Computed values

Formula & Space group & Case & Method & Remark & Result & expt. \\
\hline
ordered PbS0.875Se0.125 & P2/m & (001) in-plane biaxial strain of +1.5%, no out-of-plane cell relaxation & PBEsol & - & elastic strain energy 4.496 meV per atom; mean in-plane stress (negative in compression) 1.858 GPa & - \\
HfTiSi2C4 & P3m1 & +3% biaxial strain in the (0001) plane, other dimensions held & B3LYP & - & calculated smallest direct gap 2.465 eV & - \\
FeCo2Pd & P2/m & - & optB86b-vdW & - & calculated band-gap energy 0.00 eV & - \\
ordered Cd0.5Zn0.5Se0.5Te0.5 & P3m1 & - & Stillinger-Weber (force field) & without LO-TO splitting & highest Γ-point phonon frequency 301 cm^-1 & - \\
ZrSi5N8 & I-4 & under biaxial strain of -1.5% in the (001) plane & GFN1-xTB (tight binding) & - & volume 10.9 A^3/atom & - \\
Si3C5 & P-43m & under biaxial strain of -2.25% in the (001) plane & Tersoff (force field) & - & elastic strain energy 138.3 meV per atom; mean in-plane stress (negative in compression) -90.27 GPa & - \\
ordered In0.5Al0.5N & P3m1 & - & PBEsol+D3(BJ) & - & Hill shear modulus 73.60 GPa; modulus of elasticity (Hill average) 191.9 GPa; C11 262.1 GPa; C12 109.9 GPa; C13 97.98 GPa & - \\
Pb3HgSe4 & R-3m & - & PBE & - & D_calc 8.277 g/cm3; avg. NN distance r_NN 3.039 angstrom; a 4.340 angstrom; c 41.99 angstrom; avg. NN distance at the Hg site (6 neighbors) 2.953 angstrom & - \\
GeSb2Se4 & R-3m & [11-20]–[0001] shear strain: +3.38% & r²SCAN+rVV10 & doubtful & density of states within about 0.2 eV of the Fermi energy 0.344 states/eV per atom & - \\
AgBiF4 (silver bismuth fluoride) & Cmmm & - & PBE & doubtful & harmonic average of the effective mass of holes over crystal directions 3.819 m₀ & - \\
Na2SO4-V & - & under biaxial strain of -1.5% in the (001) plane & HSE06@PBE & - & calculated smallest direct gap 7.331 eV & - \\
LiV2O4 & P2/m & - & MACE-MPA-0 (machine-learned potential) & - & volume 11.1 A^3/atom & LiV2O4 (Fd-3m): volume 10.00 Å³/atom (295 K, diffraction) \\